Calculations on CdZnSeTe (I2_12_12_1) (external pressure of 2 GPa) with optB88-vdW yield a calculated E_gap of 0.66 eV.
With TASK, we obtain for ScAgSe2 (P3m1) a calculated E_gap of 1.96 eV.
Calculations on Cu3NCl2I (Pm) with PBEsol+SOC yield a calculated E_gap of 0.00 eV.
Calculations on GeC (P4_2/mnm) (constrained to the SiC lattice) with HSE yield a calculated E_gap of 2.92 eV.
With N12-SX, we obtain for HfTi2Zn3 (P4/mmm) a calculated E_gap of 0.00 eV.
With HSE, we obtain for Ba2AlAsO6 (Fm-3m) a calculated E_gap of 2.21 eV.
Calculations on NbVN2 (Pmc2_1) with HSE yield a calculated E_gap of 0.00 eV.
Calculations on orthorhombic SnSe (Pnma) (under uniaxial strain of +1.6% in the [100] direction, other dimensions fixed) with r2SCAN+rVV10 yield a calculated E_gap of 0.89 eV. In the lab, unstrained SnSe (Pnma) shows a band gap of 0.9 eV (indirect).
Calculations on InB3As4 (Cm) with GGA-PBEsol yield a calculated E_gap of 0.00 eV.
With optB88-vdW, we obtain for Ta3WMo2 (P4/mmm) a calculated E_gap of 0.00 eV.
With HSE, we obtain for CaS (R3m) a calculated E_gap of 3.56 eV. In the lab, CaS (Fm-3m) shows a band gap of 4.4 eV (indirect).
Calculations on Cs2SrSe2O8 (R-3m) with AM05 yield a calculated E_gap of 4.24 eV.
With GW (G₀W₀@r2SCAN), we obtain for Y2Sc2AlN5 (R3m) a calculated E_gap of 0.85 eV.
With r²SCAN, we obtain for TaNbMo6 (P4/mmm) (biaxially strained by -1% in the (100) plane) a calculated E_gap of 0.00 eV.
Calculations on SrSnSSe (Pmm2) with B1WC yield a calculated E_gap of 0.96 eV.
With HSE, we obtain for CdSbP (P3m1) a calculated E_gap of 0.00 eV.
With r²SCAN, we obtain for cubic Laves phase SrPd2 a calculated E_gap of 0.00 eV.
Calculations on Li4SrSb2 (R-3m) with DD-r2SCANH yield a calculated E_gap of 1.52 eV.
With HSE, we obtain for BaAuAl2Ge (I4mm) a calculated E_gap of 0.00 eV.
Calculations on WSi (P4/nmm) (ε_[100] = +2%, uniaxial) with HSE yield a calculated E_gap of 0.00 eV.
With DFT-LDA, we obtain for YAP (YAlO3) a calculated E_gap of 5.58 eV.
With DFT-LDA, we obtain for Ba2PdAuP2 (P-6m2) (external pressure of 6 GPa) a calculated E_gap of 0.00 eV.
With r²SCAN, we obtain for CdSn4S5 (R-3m) (remark: doubtful: the gap is so narrow that the bands may be crossed or inverted) a calculated E_gap of 0.05 eV.
Calculations on AgAu (Pmma) (on the lattice of PdAu) with r²SCAN yield a calculated E_gap of 0.00 eV.
Calculations on CaScCu2Pb2 (P-3m1) (biaxially strained by +1.5% in the (0001) plane) with vdW-DF3-opt2 yield a calculated E_gap of 0.00 eV.
With LAK, we obtain for Zr2N (P-3m1) a calculated E_gap of 0.00 eV.
Calculations on B2PAs (I-42d) (ε_[110] = -1.5%, uniaxial) with GFN1-xTB (tight binding) yield a calculated E_gap of 1.49 eV.
Calculations on LiHTe (P2_1/m) with r2SCAN50+SOC (remark: doubtful: it relaxed to a cell whose proportions differ from the given one's by over 8%) yield a calculated E_gap of 4.92 eV.
Calculations on Ti (P6/mmm) (ε_[0001] = -1.5%, uniaxial) with SCAN yield a calculated E_gap of 0.00 eV. Measurements on unstrained Ti (P63/mmc) find a band gap of 0 eV (a metal, no gap).
Calculations on CaTl2SiSe4 (I-42m) with DD-RSH-CAM+SOC yield a calculated E_gap of 1.48 eV.
With DFT-LDA, we obtain for TaIn (P213) a calculated E_gap of 0.00 eV.
With PBEsol+SOC, we obtain for LaCoP (I41md) (-0.8% biaxial strain in the (001) plane) a calculated E_gap of 0.00 eV.